First-principles data

[optB86b-vdW] Zn5S2Se3 in Cm, Ga substituting for Zn (site 3 of 3), 1 in 15 (remark: doubtful: the moment doesn't fit the electron count, so bands are partly filled on this k-mesh): computed largest Eg near the Fermi energy = 1.152 eV, computed E_gap (HOMO-LUMO) = 0.000 eV; vs expt.: ZnS0.4Se0.6 (alloy, F-43m): band gap = 2.83 eV (film, optical transmittance)
[LDA] Mg₂YAg in F4̄3m, #216: density of states N(E) averaged over approximately EF ± 0.4 eV = 0.592 states/eV per atom